Simulation summary

CdPbAs2 (space group P-4m2, no. 115) by PBEsol -> density of states within about 0.2 eV of the Fermi level 0.158 states/eV per atom, mean Fermi velocity 4.305 10⁵ m/s, shear modulus (Hill average) 17.54 GPa, Young's modulus (Hill average) 47.06 GPa, elastic constant C11 75.61 GPa, elastic constant C12 31.67 GPa
BeCdGe2As4 (space group I-4, no. 82), -2% uniaxial strain along [001] by PET-OMat-S (machine-learned potential) -> volume 23.1 Å³/atom
Sc2GaAlN4 (space group P4/mmm, no. 123), -1.2% biaxial strain in the (001) plane by r2SCAN -> energy relative to the unstrained cell 4.392 meV/atom, mean in-plane stress, positive in tension -5.631 GPa
Sc2ZnGeN4 (space group I-4, no. 82), +1.6% biaxial strain in the (110) plane by HSE06 -> calculated band gap 3.92 eV
hexagonal WSi2, +1% uniaxial strain along [1-100], other dimensions held by r2SCAN -> energy relative to the unstrained cell 1.869 meV/atom, uniaxial stress, positive in tension 4.414 GPa
layered perovskite Sr2TiO4, +1.5% biaxial strain in the (110) plane by r2SCAN -> lowest optical phonon at the zone centre (negative if imaginary) 104.0 cm⁻¹, mean lattice thermal conductivity at 300 K 5.376 W/(m K), lattice thermal conductivity across the c axis at 300 K 6.056 W/(m K), lattice thermal conductivity along the c axis at 300 K 4.014 W/(m K), mean lattice thermal conductivity at 300 K with a single isotope of each element 5.393 W/(m K); vs measured: Sr2TiO4 (I4/mmm): thermal conductivity 2.9 W/(m K) (film, 200 nm, along c, 295 K, time-domain thermoreflectance)
BaPdZn2Si (space group I4mm, no. 107) by PET-OMat-S (machine-learned potential) -> lowest optical phonon at the zone centre (negative if imaginary) 82.95 cm⁻¹
MnCoRuSn (space group Pmmm, no. 47) by PBEsol -> net moment 1.01 μB/atom
NiAs-type NbS by HSE06 -> density of states within about 0.4 eV of the Fermi level 0.499 states/eV per atom
Ca3SbCl3 (space group Pm-3m, no. 221) by PBEsol -> mean electron mass 0.42 m_e
InAl4As2Sb3 (space group Cm, no. 8), -2% uniaxial strain along [010] by HSE06 -> longest distance from In to its first shell of neighbours 2.790 Å, mean transverse strain 0.499 %
Sc2FeRuIn2 (space group Amm2, no. 38) by PBEsol -> volume 17.2 Å³/atom
Zr4PdPt3Ge4 (space group P-43m, no. 215) by OFR2 -> mean electron mass 0.96 m_e
Ca2LaBiO6 (space group R-3, no. 148) by SevenNet-l3i5 (machine-learned potential) -> energy of formation -2.38 eV/atom
CaLaMg4 (space group Immm, no. 71) by PBEsol -> bulk modulus 30 GPa
LiCu3TiTe4 (space group P-43m), +3% biaxial strain in the (111) plane by HSEsol+SOC -> volume 25.2 Å³/atom
1T-SnS2, +0.8% uniaxial strain along [11-20] by PET-OMAD-S+D3(BJ) (machine-learned potential) (remark: without LO-TO splitting) -> top optical phonon 332 cm-1; vs measured: unstrained SnS2 (P-3m1): highest zone-centre phonon 339 cm⁻¹ (single crystal, room-temperature far-infrared reflectivity)
ScGaAl2N4 (space group P-42m), +1% biaxial strain in the (001) plane by PBEsol -> lowest optical phonon at the zone centre (negative if imaginary) 204.7 cm⁻¹, mean lattice thermal conductivity at 300 K 63.02 W/(m K), lattice thermal conductivity across the c axis at 300 K 63.88 W/(m K), lattice thermal conductivity along the c axis at 300 K 61.29 W/(m K), mean lattice thermal conductivity at 300 K with a single isotope of each element 64.47 W/(m K)
Au3O (space group P-31m, no. 162) by r2SCAN-L -> calculated band gap 0.00 eV
PbSn (space group Pmna, no. 53) by PBEsol (remark: without LO-TO splitting) -> top optical phonon 175 cm-1
In3GaSe2S2 (space group R3m, no. 160), +1% biaxial strain in the (0001) plane by r2SCAN+D3(BJ) -> lowest optical phonon at the zone centre (negative if imaginary) 19.70 cm⁻¹
ordered In0.2Al0.8P (space group I-4m2, no. 119) by EV93 -> mean electronic relative permittivity 7.739, long-wavelength refractive index (mean over directions) 2.782
ZnIn2Se4 (space group P-42m, no. 111), +2% biaxial strain in the (001) plane, other dimensions held by PBEsol -> energy relative to the unstrained cell 5.349 meV/atom, mean in-plane stress, positive in tension 1.548 GPa
Au2InGaS4 (space group I-4, no. 82) by MACE-MPA-0 (machine-learned potential) (remark: without LO-TO splitting) -> top optical phonon 296 cm-1
Ti2ZnSn (space group I-4m2, no. 119) by r2SCAN -> energy of formation -0.25 eV/atom
Ga2Al2PSb3 (space group Amm2, no. 38) by LDA -> energy of formation -0.21 eV/atom
Ti4ZrV3C4 (space group R3m, no. 160) by PET-OMAD-S (machine-learned potential) -> bulk modulus 152 GPa
RbLiZnF6 (space group P312) by HSE06 (remark: without LO-TO splitting) -> top optical phonon 472 cm-1
GeSb2S4 (space group R-3m, no. 166) by rVV10 -> lowest optical phonon at the zone centre (negative if imaginary) -45.04 cm⁻¹
BaPdO3 (space group P6322, no. 182) by HSE06 -> calculated smallest direct gap 3.621 eV
HfZr5C3N3 (space group P3m1, no. 156), on the lattice of HfNb5C3N3 by r2SCAN -> density of states within about 0.4 eV of the Fermi level 0.217 states/eV per atom
NaSbS2 (space group R3m) by PBEsol -> lowest optical phonon at the zone centre (negative if imaginary) 79.11 cm⁻¹